Calculated properties

## RbAg$_2$SbS$_4$ in P3$_2$21, no. 154
HSE06 results
calculated minimum direct energy gap: 1.86 eV
calculated E$_g$ (with SOC): 1.73 eV

## PtCr$_2$O$_8$ in P$\bar{3}$, no. 147
HSE06 results
calculated minimum direct energy gap: 2.61 eV

## Ag$_2$MgGeO$_4$ in I$\bar{4}$, no. 82
HSE06 results
calculated minimum direct energy gap: 2.21 eV
calculated E$_g$ (with SOC): 1.95 eV
calculated density: 5.63 g cm⁻³
formation energy with respect to competing phases: 20 meV/atom

## SnSiSe$_4$ in I$\bar{4}$, no. 82
HSE06 results
calculated minimum direct energy gap: 2.62 eV
calculated E$_g$ (with SOC): 2.53 eV

## CaBaO2 in Pnma, no. 62
HSE06 results
calculated minimum direct energy gap: 4.27 eV
calculated E$_g$ (with SOC): 4.26 eV

## KYSiS$_4$ in P2$_1$, no. 4
HSE06 results
calculated minimum direct energy gap: 3.95 eV
calculated E$_g$ (with SOC): 3.91 eV
calculated density: 2.68 g cm⁻³
formation energy with respect to competing phases: -35 meV/atom

## Mg$_2$Te$_3$O$_8$ in C2/c, no. 15
HSE06+D3 results
calculated minimum direct energy gap: 4.91 eV
calculated E$_g$ (with SOC): 4.71 eV
calculated density: 5.12 g cm⁻³
formation energy with respect to competing phases: -16 meV/atom

## InGaBr$_4$ in P2/c, no. 13
HSE06 results
calculated minimum direct energy gap: 3.82 eV
calculated E$_g$ (with SOC): 3.73 eV

## TlHoS$_2$ in R$\bar{3}$m, no. 166
HSE06 results
remark: 4f levels left out
calculated minimum direct energy gap: 3.23 eV

## sodium scandium pyrophosphate (NaScP$_2$O$_7$) in P2$_1$/c, no. 14
HSE06 results
calculated minimum direct energy gap: 7.20 eV

## MgCuP in Pnma, no. 62
r2SCAN+rVV10 results
calculated minimum direct energy gap: 1.07 eV

## Mn$_4$Ta$_2$O$_9$ in P$\bar{3}$c1, no. 165
HSE06 results
calculated minimum direct energy gap: 4.05 eV
calculated E$_g$ (with SOC): 4.02 eV
measured: band gap = 3.5 eV (powder, UV-vis diffuse reflectance)

## BaMg$_2$Sb$_2$ in P$\bar{3}$m1, no. 164
HSE06 results
calculated minimum direct energy gap: 2.12 eV
calculated E$_g$ (with SOC): 1.15 eV
calculated density: 4.40 g cm⁻³
formation energy with respect to competing phases: -111 meV/atom
measured: density = 4.47 g/cm³ (Al2CaSi2 type, X-ray density)

## CdGeN2 in Pna21
HSE06 results
calculated minimum direct energy gap: 2.27 eV

## Zn$_2$InPN$_4$ in Pc, no. 7
r2SCAN results
calculated minimum direct energy gap: 2.07 eV

## CuGa$_8$(BF$_4$)$_7$F$_4$ in P1, no. 1
HSE06 results
calculated minimum direct energy gap: 2.62 eV

## GaAl$_2$Te$_3$ in C2/m, no. 12
HSE06 results
calculated minimum direct energy gap: 2.27 eV
calculated E$_g$ (with SOC): 2.11 eV

## MoTeSe in P6$_3$mc, no. 186
HSE06 results
calculated minimum direct energy gap: 1.66 eV
calculated E$_g$ (with SOC): 1.07 eV

## Al$_2$SnO$_5$ in Cmcm, no. 63
HSE06 results
calculated minimum direct energy gap: 5.22 eV
calculated E$_g$ (with SOC): 5.10 eV

## CdZn$_3$S$_4$ in I$\bar{4}$2m, no. 121
HSE06+D3 results
calculated minimum direct energy gap: 3.04 eV
calculated E$_g$ (with SOC): 3.01 eV
calculated density: 4.44 g cm⁻³
formation energy with respect to competing phases: 9 meV/atom
measured: Cd0.25Zn0.75S (alloy, P63mc): band gap = 3.2 eV (film, optical absorption)

## Cu$_2$CdSiSe$_4$ in I$\bar{4}$2m, no. 121
HSE06 results
calculated minimum direct energy gap: 1.53 eV
calculated E$_g$ (with SOC): 1.45 eV

## sulfuric anhydride (SO$_3$) in P2$_1$/c, no. 14
HSE06 results
calculated minimum direct energy gap: 7.59 eV

## Sb$_2$SiTe$_4$ in R3m, no. 160
HSE06 results
calculated minimum direct energy gap: 0.33 eV
calculated E$_g$ (with SOC): 0.00 eV

## SrGeTeO6 in P312
HSE06 results
calculated minimum direct energy gap: 5.43 eV
calculated density: 5.25 g cm⁻³
formation energy with respect to competing phases: -64 meV/atom